DFT results

Task: estimate the r2SCAN result for orthorhombic GaAlNAs in P2221, orthorhombic (-1% biaxial strain in the (010) plane).
Answer: average volume per atom 16 A^3/atom

Q: What does PBEsol give for In4GaBSb6 in C222?
A: The average volume per atom is 30 A^3/atom.

Q: What does r2SCAN give for trigonal RbMgInBr6 in P312, trigonal?
A: The average volume per atom is 36 A^3/atom.

Q: What does r2SCAN give for tetragonal GaAlN2 in P4/nmm, tetragonal (+0.8% biaxial strain in the (001) plane)?
A: The average volume per atom is 9 A^3/atom.

Q: What does r2SCAN+D3(BJ) give for tetragonal InAs in P4/nmm, tetragonal?
A: The average volume per atom is 24 A^3/atom.
When InAs (F-43m) is measured, the volume is 27.79 Å³/atom (diffraction).

Q: What does mBEEF give for rhombohedral NiO in R-3m, rhombohedral (-2% uniaxial strain along [1-100])?
A: The average volume per atom is 9 A^3/atom.
In the lab, unstrained NiO (Fm-3m) shows a volume of 9.08 Å³/atom (diffraction).

Task: estimate the HSE06 result for tetragonal SrCaLa4C2Sn2 in I4/mmm, tetragonal.
Answer: average volume per atom 28 A^3/atom

Task: estimate the HSE06 result for tetragonal ZnRuAs in P4/nmm, tetragonal.
Answer: average volume per atom 16 A^3/atom

Task: estimate the HSE06 result for LaTeCl in P4/nmm.
Answer: average volume per atom 28 A^3/atom

Q: What does r2SCAN+D3(BJ) give for tetragonal GeMo2SiSb2 in P-4m2, tetragonal?
A: The average volume per atom is 18 A^3/atom.

Task: estimate the PBEsol result for orthorhombic CN in Pnnm, orthorhombic (+0.8% biaxial strain in the (010) plane).
Answer: average volume per atom 6 A^3/atom

Task: estimate the mBEEF result for cubic Zr6GaSb in Pm-3, cubic.
Answer: average volume per atom 21 A^3/atom

Q: What does HSE06 give for tetragonal K2NaAuO in P4/mmm, tetragonal?
A: The average volume per atom is 26 A^3/atom.

Task: estimate the PBEsol result for orthorhombic La2Pt4ZnAg3 in C222, orthorhombic.
Answer: average volume per atom 20 A^3/atom

Task: estimate the PET-MAD-S 1.6 (machine-learned potential) result for rhombohedral SrCaBi2O6 in R3, rhombohedral (-1.5% biaxial strain in the (10-10) plane).
Answer: average volume per atom 15 A^3/atom

Task: estimate the TM result for tetragonal RbLiMgS2 in I-4m2, tetragonal.
Answer: average volume per atom 23 A^3/atom

Task: estimate the SCAN+rVV10 result for ZnIn2TiO6 in R3 (-4.5% uniaxial strain along [0001]).
Answer: average volume per atom 11 A^3/atom

Task: estimate the SCAN+rVV10 result for YTi2N3 in P-3m1.
Answer: average volume per atom 11 A^3/atom

Task: estimate the rev-vdW-DF2 result for orthorhombic Ga4NP2Bi in Pmm2, orthorhombic.
Answer: average volume per atom 21 A^3/atom

Q: What does rSCAN give for AlSb in F-43m (-2.4% biaxial strain in the (001) plane)?
A: The average volume per atom is 29 A^3/atom.
Experimentally, unstrained AlSb (F-43m) has a volume of 28.86 Å³/atom (diffraction).

Q: What does PBEsol give for ilmenite-type LiNbO3 in R-3, rhombohedral?
A: The average volume per atom is 11 A^3/atom.
Experimentally, LiNbO3 (R-3) has a volume of 11.26 Å³/atom (diffraction).

Task: estimate the BEEF-vdW result for trigonal BaMgCu2P2 in P-3m1, trigonal (-0.5% biaxial strain in the (11-20) plane).
Answer: average volume per atom 19 A^3/atom

Task: estimate the SCAN+rVV10 result for TiTa2N in P4/nmm.
Answer: average volume per atom 14 A^3/atom

Task: estimate the revTPSS result for orthorhombic Na2GeBr2Cl2 in Cmmm, orthorhombic.
Answer: average volume per atom 26 A^3/atom

Q: What does MACE-MPA-0 (machine-learned potential) give for orthorhombic Na2Be2AsP in Imma, orthorhombic?
A: The average volume per atom is 17 A^3/atom.

Q: What does HSE06 give for rhombohedral Ca4N2HI in R-3m, rhombohedral?
A: The average volume per atom is 19 A^3/atom.

Q: What does HISS give for hexagonal TiCuAg in P63/mmc, hexagonal?
A: The average volume per atom is 15 A^3/atom.

Q: What does MACE-MPA-0 (machine-learned potential) give for orthorhombic ScMoN3 in Ama2, orthorhombic (+1.5% biaxial strain in the (100) plane)?
A: The average volume per atom is 14 A^3/atom.

Q: What does rigid-ion Morse (force field) give for B-type Sc2O3 (+0.75% uniaxial strain along [001])?
A: The average volume per atom is 12 A^3/atom.
As measured, unstrained Sc2O3 (Ia-3) has a volume of 11.89 Å³/atom (296 K, diffraction).

Q: What does HSE06 give for orthorhombic CsAuZnTe2 in Cmme, orthorhombic?
A: The average volume per atom is 36 A^3/atom.

Q: What does r2SCAN give for tetragonal LaNiZnGa2 in I-4m2, tetragonal?
A: The average volume per atom is 19 A^3/atom.

Task: estimate the PET-OMat-S (machine-learned potential) result for MgCoNi2C in P4/mmm.
Answer: average volume per atom 11 A^3/atom